Simulation summary

r2SCAN predicts that NaHg2O2Br [P6222] has a volume of 20.5 Å3/atom.

r2SCAN predicts that Al1 Mg1 Ni1 Zn1 [F4̄3m, No. 216] has a volume of 13.9 Å3/atom.

HSE06+D3 gives mercury indium selenide (HgIn₂Se₄) [P4̄m2, No. 115] a volume of 28.9 Å3/atom. Experiment gives HgIn2Se4 (I-4) a volume of 28.00 Å³/atom (diffraction).

HSE06 gives B1 Li1 Mg1 N2 [I4̄m2, No. 119] a volume of 12.6 Å3/atom.

r2SCAN gives LiMgPd2 [P4/mmm] a volume of 14.3 Å3/atom.

r2SCAN predicts that Ca4AgSi4 [Immm] has a volume of 22.9 Å3/atom.

r2SCAN gives Al2 C1 N1 O1 Sc1 [R3̄m, No. 166] a volume of 11.1 Å3/atom.

PBE predicts that Zr2SiSb3 [P-4m2] has a volume of 22.3 Å3/atom.

r2SCAN predicts that Cu4 F2 P4 Sr3 [I4/mmm, No. 139] has a volume of 16.9 Å3/atom.

r2SCAN predicts that B2 O6 W1 [Cm, No. 8] has a volume of 14.9 Å3/atom.

PBEsol gives Sn1 Te1 U1 [P4/nmm, No. 129] a volume of 26.0 Å3/atom. In the lab, Sn1 Te1 U1 (P4/nmm) shows a volume of 27.61 Å³/atom (diffraction).

r2SCAN gives potassium gallium disulfide (KGaS₂) [R3̄m, No. 166] a volume of 21.2 Å3/atom.

r2SCAN gives HfTaNb4 [P4/mmm] a volume of 18.7 Å3/atom.

r2SCAN predicts that In1 Ni2 Sb1 [P6̄m2, No. 187] has a volume of 17.1 Å3/atom.

r2SCAN+rVV10 gives CsReO4 [Pnma] a volume of 19.4 Å3/atom.

r2SCAN gives B4 Ho1 Sc1 [Pmmm, No. 47] a volume of 11.0 Å3/atom.

r2SCAN predicts that Li3 N1 O3 W1 [Pmn2₁, No. 31] has a volume of 11.1 Å3/atom.

r2SCAN+D4 predicts that AgHgSI [Pmma] has a volume of 29.2 Å3/atom. In experiments on AgHgSI (Pmma), the volume is 29.06 Å³/atom (diffraction).

r2SCAN gives MnP-type palladium monosilicide a volume of 14.8 Å3/atom. As measured, it has a volume of 14.65 Å³/atom (diffraction).

r2SCAN predicts that Cs2 Lu2 O10 Sn3 [Cmcm, No. 63] has a volume of 19.4 Å3/atom.

r2SCAN gives Mg1 Na1 P1 [P4/nmm, No. 129] a volume of 21.3 Å3/atom.

r2SCAN predicts that Na1 P1 Sr1 [Pnma, No. 62] has a volume of 25.5 Å3/atom.

r2SCAN+rVV10 gives K1 Na1 Te3 Zr1 [P2₁/m, No. 11] a volume of 36.2 Å3/atom.

r2SCAN+rVV10 predicts that sodium bismuth disulfide (NaBiS₂) [P4/nmm, No. 129] has a volume of 23.9 Å3/atom.

r2SCAN+D4 gives boron nitride (BN) [P6̄m2, No. 187] a volume of 8.9 Å3/atom. Experimentally, BN (F-43m) has a volume of 5.91 Å³/atom (diffraction).

r2SCAN gives Ba3 Ge3 Ra2 [I4cm, No. 108] a volume of 39.6 Å3/atom.

r2SCAN predicts that C4 Cs1 Cu1 O4 [Cm, No. 8] has a volume of 17.5 Å3/atom.

r2SCAN gives Br2 Cs1 Ga1 O1 [Pnma, No. 62] a volume of 34.3 Å3/atom.

PBEsol predicts that Cr2B3 [Cmcm] has a volume of 7.7 Å3/atom. As measured, Cr2B3 (Cmcm) has a volume of 8.10 Å³/atom (diffraction).

r2SCAN gives Be1 Na2 P2 Rb2 [R3̄m, No. 166] a volume of 30.1 Å3/atom.

r2SCAN gives NiBeAs [F-43m] a volume of 12.6 Å3/atom.

r2SCAN gives Hg1 Pb1 Sr1 [P6₃/mmc, No. 194] a volume of 32.1 Å3/atom.